First-principles data

## AgCu4PdSn2 [R3m]
PET-OMat-S (machine-learned potential) results
mean atomic volume: 16 Å³/atom

## AlCo [P6̄m2]
MACE-MPA-0 (machine-learned potential) results
mean atomic volume: 12 Å³/atom

## Mn₂PtZn [P4/mmm]
SevenNet-l3i5 (machine-learned potential) results
mean atomic volume: 14 Å³/atom

## ordered Hf₀.₅Ti₀.₅NbN₂ [P2/m], -1.5% biaxial strain in the (001) plane
DFT (r2SCAN) results
mean atomic volume: 10 Å³/atom

## baddeleyite-type hafnium oxide
DFT-PBE results
mean atomic volume: 12 Å³/atom
experiment: volume = 11.53 Å³/atom (diffraction)

## Co₂ZrSi₆ [I4/mmm]
SevenNet-0 (machine-learned potential) results
mean atomic volume: 15 Å³/atom

## ordered MnIrSn₀.₅Si₀.₅ [Pmn2₁], +2% biaxial strain in the (001) plane
PET-OMat-S (machine-learned potential) results
mean atomic volume: 16 Å³/atom

## YLuSi₂O₇ [C2/m]
DFT-PBEsol results
mean atomic volume: 13 Å³/atom

## MgLaTl [P6̄2m], +0.8% uniaxial strain along [11-20]
PET-OMAD-S (machine-learned potential) results
mean atomic volume: 27 Å³/atom
experiment: unstrained MgLaTl (P-62m): volume = 28.07 Å³/atom (diffraction)

## Cd₅Ga₃ [Pmmm]
DFT-PBE results
mean atomic volume: 22 Å³/atom

## Bi₂ScTiO₆ [I4/m]
DFT-PBE results
mean atomic volume: 13 Å³/atom

## hcp Mg [P63/mmc], -2.4% biaxial strain in the (11-20) plane
DFT-PBE results
mean atomic volume: 22 Å³/atom
experiment: unstrained Mg (P63/mmc): volume = 23.79 Å³/atom (diffraction)

## IrCoAgAl [F4̄3m]
RPBE results
mean atomic volume: 15 Å³/atom

## HfV₄N₅ [Immm]
MACE-MPA-0 (machine-learned potential) results
mean atomic volume: 9 Å³/atom

## NiZnNBr [R3m]
PBE+D3(BJ) results
remark: not the ground state
mean atomic volume: 14 Å³/atom

## ordered AlP₀.₅As₀.₂₅Sb₀.₂₅ [Cm], +3% uniaxial strain along [010]
PET-OMAD-S (machine-learned potential) results
mean atomic volume: 23 Å³/atom